Calculated properties

HfMoP (P-62m, #189) by r²SCAN+rVV10 → cell volume per atom 16 Å³/atom
beta-MoB2 (R-3m, #166) by r2SCAN meta-GGA → K_0 312 GPa [expt.: bulk modulus = 314 GPa (powder, synchrotron XRD in diamond anvil cell to 24.1 GPa)]
Hf4NbN4 (I4/m, #87), (310) facet by r2SCAN meta-GGA → surface energy 1.8 J/m^2
CuPt-ordered GaAlAs2 (R3m) by r²SCAN+rVV10 → max. principal κ_L (300 K, BTE, r2SCAN) 46.26 W/(m·K)
LiGdMo2O8 (P2/c), (100) surface by r²SCAN+U (remark: perhaps lowered by a distortion) → surface energy 0.5 J/m^2
Os2Ge3 (Pbcn, #60) by HSE06 hybrid DFT → theoretical energy band gap 1.3 eV
ScHf2N2 (Immm, #71) by r2SCAN meta-GGA → K_0 179 GPa
Ga2Se3 (I41md, #109) by r²SCANh → cell volume per atom 28 Å³/atom [expt.: Ga2Se3 (Cc): volume = 24.56 Å³/atom (diffraction)]
MnNb2O6 (Pbcn) by r2SCAN meta-GGA → K_0 147 GPa
Au2O3 (Fdd2, #43), temperature: 300, mass of: O, mass: 197.0 by Boltzmann equation in r²SCAN, with O's mass set to 197 → average lattice thermal conductivity at 300 K (BTE, r2SCAN) with the atomic mass of one element changed 9.05 W/(m·K), r2SCAN Boltzmann-transport lattice thermal conductivity κ_l along the best-conducting direction at 300 K after mass substitution on one element 10.89 W/(m·K), r2SCAN BTE phonon thermal conductivity κ_ph in the direction of poorest heat conduction at 300 K, with one element assigned a different mass 6.00 W/(m·K), κ_L,max/κ_L,min at 300 K (r²SCAN, BTE, mass of one element modified) 1.82, mean phonon thermal conductivity of the isotopically pure crystal at 300 K from the Boltzmann transport equation in r2SCAN, with the mass of one element altered 9.07 W/(m·K), mean phonon Γ/ω at 300 K (r2SCAN BTE, atomic mass of one species altered) 0.58 %
AlTi4ON2 (P63/mmc, #194) by r²SCAN, with independent particles → extinction coefficient k of the film at 365 nm 2.13, n_film(365 nm) 1.56
BeZnSi2P4 (I-4, #82) by r²SCANh → ΔH_f -0.4 eV per atom
Mn2Fe3Ge (I41/amd, #141) by r2SCAN meta-GGA → cell volume per atom 12 Å³/atom
KSrCu2Te4 (I4mm), (001) surface by r²SCAN+rVV10 → surface energy 0.5 J/m^2
xenotime TbPO4 by r2SCAN meta-GGA → theoretical density 5.82 g/cm³, E_compound − E_competing phases -203 meV per atom
NaAg2AsSe4 (I-42m, #121) by r²SCAN+rVV10 → net magnetization 0.0 μ_B/atom
LiSrSb (Pnma, #62) by r2SCAN meta-GGA → cell volume per atom 28 Å³/atom [expt.: volume = 27.29 Å³/atom (diffraction)]
Hf2InC MAX phase by r²SCAN+rVV10 → cell volume per atom 17 Å³/atom
La4Te3 (I-43d) by r²SCAN+rVV10, from the optical spectrum → intraband plasma frequency 1.18 eV
MgGa2GeN4 (Pmn21, #31), (110) facet by r2SCAN meta-GGA → surface energy 1.7 J/m^2
CdAlBiTe (R3m, #160) by Boltzmann equation in r²SCAN+rVV10 → r2SCAN BTE coherent share of κ_lat at 300 K 0.64 %, highest-to-lowest directional ratio of lattice thermal conductivity κ_l at 300 K obtained by solving the BTE with r2SCAN force constants 1.13, smallest principal value of the lattice thermal conductivity tensor at 300 K from the Boltzmann transport equation with r²SCAN 5.76 W/(m·K), mean relative phonon linewidth at 300 K (BTE, r2SCAN) 1.13 %, orientation-averaged phonon thermal conductivity at 300 K from r²SCAN Boltzmann transport calculations 6.25 W/(m·K)
CaTeO3 (P21), temperature: 300 by HSE06 hybrid DFT → BTE-predicted c-direction phonon thermal conductivity κ_ph at 300 K in HSE06 1.13 W/(m·K)
Ca3Cu2Al7 (R-3m, #166) by r2SCAN meta-GGA → ΔH_f -0.4 eV per atom
Ti2Si (I4/mcm) by r2SCAN meta-GGA → hardening of the highest Raman-active phonon for 1% linear compression 15.8 cm⁻¹
K4MgI6 (Im-3m, #229) by HSE06 hybrid DFT → theoretical energy band gap 4.4 eV
In2TeS4 (I4/m, #87) by Boltzmann equation in r²SCAN+rVV10 → r2SCAN BTE coherent share of κ_lat at 300 K 2.73 %, highest-to-lowest directional ratio of lattice thermal conductivity κ_l at 300 K obtained by solving the BTE with r2SCAN force constants 1.14, smallest principal value of the lattice thermal conductivity tensor at 300 K from the Boltzmann transport equation with r²SCAN 3.97 W/(m·K), mean relative phonon linewidth at 300 K (BTE, r2SCAN) 2.89 %, direction-averaged lattice thermal conductivity κ_L at 300 K from dispersion-corrected r2SCAN 4.16 W/(m·K)
KAg3Zn2 (P6/mmm, #191) by r2SCAN meta-GGA → ΔH_f 0.0 eV per atom
NiSn(BO3)2 (R-3) by r2SCAN meta-GGA → ΔH_f -2.1 eV per atom
CoSb3 (Im-3) by r²SCAN+rVV10 → K_0 96 GPa [expt.: bulk modulus = 90 GPa (skutterudite)]
Zn2SnO4 (R-3, #148) by HSE06 hybrid DFT → theoretical smallest valence-to-conduction band separation at the same k-point 2.86 eV
ordered Cd0.25Zn0.75Se (Pmn21, #31), temperature: 600, bands: hse06, carriers: holes, doping: 19 by AMSET without the carriers' screening of phonons (r²SCAN's bands fitted to HSE06's, without spin-orbit coupling) → AMSET thermopower at 600 K for 10¹⁹ cm⁻³ hole doping 469 μV K⁻¹, AMSET-calculated p-type power factor maximized over carrier concentration at 600 K 13.0 μW/(cm K²), (S²σ)_max for hole doping along the highest-PF axis (AMSET, T = 600 K) 14.2 μW/(cm K²), AMSET p-type PF_best/PF_worst at 600 K and the optimal doping for the best axis 1.2, peak p-type ZT at 600 K with an assumed lattice thermal conductivity 0.51
V3Re (Fm-3m, #225), (210) facet by r2SCAN meta-GGA → work function φ 4.2 eV